{"compound": "rhombohedral CuGaS2", "space_group": "R-3m, no. 166", "method": "DFT (PBEsol)", "mean atomic volume [Å³/atom]": 19.0, "experiment": "CuGaS2 (I-42d): volume 18.72 Å³/atom (diffraction)"}
{"compound": "B2 CoAl", "system": "under uniaxial strain of +0.75% in the [110] direction", "method": "BLYP", "remark": "doubtful", "average electron speed at the Fermi level [10⁵ m/s]": 2.745}